Q: What does HSEsol give for SnGeSi2O8 [Cmm2]?
A: The calculated electronic band gap is 3.95 eV.

Q: What does HSE06 give for Pb3BPO3 [P63/mmc, #194]?
A: The calculated electronic band gap is 0.00 eV.

In the lab, InAs0.5Sb0.5 (alloy, zinc blende, F-43m) shows a band gap of 0.11 eV (film, 5 K, magneto-infrared transmission).
Q: What does HSE03+SOC give for ordered InAs0.5Sb0.5 [P-4m2, #115] (remark: doubtful: so small a gap may close between the k-points)?
A: The calculated electronic band gap is 0.07 eV.

Task: estimate the PBE0 result for CaInNH2 [P-6m2, #187] (pressurized to 3 GPa).
Answer: calculated electronic band gap 2.27 eV

In experiments on unstrained PrN (Fm-3m), the smallest direct gap is 1.03 eV (optical absorption edge).
Q: What does PBEsol give for praseodymium mononitride [Fm-3m, #225] (ε_biax = +1% in the (001) plane, all other strains zero)?
A: The calculated electronic band gap is 0.00 eV.

In experiments on unstrained SiO2 (quartz, P3121), the band gap is 9.0 eV (approximate).
Q: What does HSE06@PBE give for alpha-quartz silicon dioxide (ε_biax = +1.2% in the (10-10) plane)?
A: The calculated electronic band gap is 7.37 eV.

Q: What does LDA give for ordered In0.6Ga0.4Sb [R3m, #160] (ε_biax = +0.75% in the (0001) plane)?
A: The calculated electronic band gap is 0.00 eV.

As measured, Ba0.5Sr0.5TiO3 (alloy, Pm-3m) has an optical gap of 3.2 eV (film, spin-coated at 8000 rpm on Si(100), annealed 850 C, reflectance Tauc plot).
Task: estimate the GW (G0W0@PBE) result for ordered Ba0.5Sr0.5TiO3 [Cm, #8].
Answer: calculated electronic band gap 3.95 eV